DFT results

With r2SCAN+D3(BJ), we obtain for triclinic NS2O (P-1, #2) (at p = 4 GPa) a unit-cell edge length a of 3.736 Å, a lattice constant b of 7.423 Å, a unit cell dimension c of 9.820 Å, a density ρ of 2.564 g/cm3, an average nearest-neighbor distance ⟨dNN⟩ of 1.532 Å and a smallest first-neighbour distance of oxygen of 1.468 Å.
Calculations on rhombohedral RbOsF6 (R-3, #148) with r²SCAN (remark: doubtful) yield a harmonic mean of the directional hole effective masses of 7.277 m₀.
Calculations on cubic Ca2AuSi (Fm-3m, #225) with RPA@r2SCAN yield a formation energy of -0.49 eV atom⁻¹.
With PET-MAD-S 1.6 (machine-learned potential), we obtain for tetragonal HfTa2W3C6 (P4/mmm, #123) a G_VRH of 144.5 GPa, an E_VRH of 374.9 GPa, a C11 of 485.9 GPa, a C12 of 303.9 GPa, a C13 of 132.5 GPa and a C33 of 667.5 GPa.
With r²SCAN, we obtain for Rb2PbZnF6 (Fm-3m) (at 2.5 GPa) a volume of 16.8 Å^3/atom.
With MACE-MPA-0 (machine-learned potential), we obtain for triclinic La2YScO6 (P1, #1) a bulk modulus B0 of 122 GPa.
Calculations on rhombohedral Ga2CO (R-3m, #166) with HSE (remark: doubtful: the gap is so narrow that the bands may be inverted) yield a me* of 0.16 m₀.
In experiments on unstrained AlN (P63mc), the volume is 10.43 Å³/atom (diffraction). With mBEEF, we obtain for zincblende AlN (-3% isotropic strain within the (001) plane) a volume of 10.0 Å^3/atom.
With GGA-PBEsol, we obtain for rhombohedral HfNbCN (R3m, #160) an electron-phonon resistivity at 300 K of 24.2 micro-ohm cm.
Calculations on rhombohedral MgCN2 (R-3m, #166) with DD-r2SCANH yield a calculated band gap Eg of 6.64 eV.
Calculations on orthorhombic Ga3B2Sb5 (Imm2, #44) with LDA (remark: doubtful: it includes the strain energy of another functional's geometry) yield a formation energy of 0.16 eV atom⁻¹.
With r²SCAN, we obtain for Co2ZrGe2 (I4/mmm) (+1.6% biaxial strain in the (110) plane, other dimensions held) an average nearest-neighbor distance ⟨dNN⟩ of 2.437 Å, a smallest first-neighbour distance of zirconium of 2.957 Å and a distance from Zr to its farthest first-shell neighbor of 3.176 Å.
Calculations on tetragonal CaMg3Sc2Ag6 (I4mm, #107) with GGA-PBEsol yield a volume of 19.4 Å^3/atom.
With GW (G0W0 from PBE), we obtain for trigonal RbScGeCl6 (P312, #149) a calculated smallest valence-to-conduction band gap at the same k-point of 5.811 eV.
Calculations on Rh4Pt (I4/m) with r²SCAN (remark: without LO-TO splitting) yield a top zone-centre optical mode of 208 cm-1.
Calculations on monoclinic MgSbS2Br (C2/m, #12) with RS-DDH yield a calculated band gap Eg of 2.77 eV.